Calculated properties

[QSGW with the vertex] CsCl-type CsI, structure relaxed with r2SCAN+rVV10: theoretical smallest direct band-gap energy Eg,dir = 6.46 eV; vs measured: band gap 6.2 eV
[r²SCANh] tetragonal ClLaO (No. 129), geometry optimized with r2SCAN: theoretical smallest direct band-gap energy Eg,dir = 5.47 eV
[r²SCANh] iridarsenite (As2Ir), geometry optimized with r2SCAN: theoretical smallest direct band-gap energy Eg,dir = 1.62 eV
[PBE+D3] orthorhombic KO6Te2Y (No. 62): theoretical smallest direct band-gap energy Eg,dir = 2.96 eV
[B3LYP] wurtzite InN (P63mc): theoretical smallest direct band-gap energy Eg,dir = 0.87 eV; vs measured: band gap 0.7 eV (300 K, direct)
[r²SCANh] trigonal Ba3MgO9Ta2 (No. 164), geometry optimized with r2SCAN: theoretical smallest direct band-gap energy Eg,dir = 4.89 eV
[r²SCANh] cotunnite-type Br2Pb (No. 62): theoretical smallest direct band-gap energy Eg,dir = 4.25 eV; vs measured: band gap 4.1 eV (8 K, two-photon excitation spectroscopy)
[QSGW] monoclinic Bi7F11O5 (No. 5), geometry optimized with r2SCAN: theoretical smallest direct band-gap energy Eg,dir = 7.28 eV; vs measured: band gap 4.05 eV (UV-vis diffuse reflectance)
[RPBE] tetragonal Cl4OW (No. 79) (remark: it relaxed far from the starting structure): theoretical smallest direct band-gap energy Eg,dir = 1.94 eV
[DD-r²SCANH with spin-orbit coupling] tetragonal GeLi2PbS4 (No. 121), geometry optimized with r2SCAN: theoretical smallest direct band-gap energy Eg,dir = 2.54 eV
[r²SCAN+rVV10] tetragonal Mn2O4Zn (No. 141): theoretical smallest direct band-gap energy Eg,dir = 1.26 eV; vs measured: band gap 1.7 eV (spinel, p-type)
[HISS] orthorhombic perovskite NdO3Sc, geometry optimized with r2SCAN (remark: 4f levels left out): theoretical smallest direct band-gap energy Eg,dir = 7.06 eV; vs measured: NdO3Sc (Pnma): band gap 5.52 eV (film, ellipsometry)